| crystal | space group | theory | enthalpy of formation [eV per atom] | experimental value |
|---|---|---|---|---|
| tetragonal CdK2SnTe4 | I-42m | r2SCAN meta-GGA | -0.8 | - |
| tetragonal N2V | I4/mcm | r2SCAN meta-GGA | -0.5 | - |
| orthorhombic GdPt | Pnma | DFT (PBE) | -1.2 | formation enthalpy -218.6 kJ/mol (powder, direct synthesis calorimetry) |
| Mn2NiPt | I4/mmm | DFT (PBE) | -0.3 | - |
| cubic BLu3Sn | Pm-3m | r2SCAN meta-GGA | -0.6 | - |
| orthorhombic sodium trichloride | P212121 | r2SCAN meta-GGA | -1.0 | - |
| rhombohedral Co2NaO6Ru | R-3 | r²SCAN+rVV10 | -1.4 | - |
| hexagonal RhSiTa | P-62m | r2SCAN meta-GGA | -0.8 | - |